First-principles data

At the r²SCAN level, Sn5La2 (Cmmm) shows a mean atomic volume of 28.5 A^3/atom. In experiments on it, the volume is 27.70 Å³/atom (293 K, diffraction).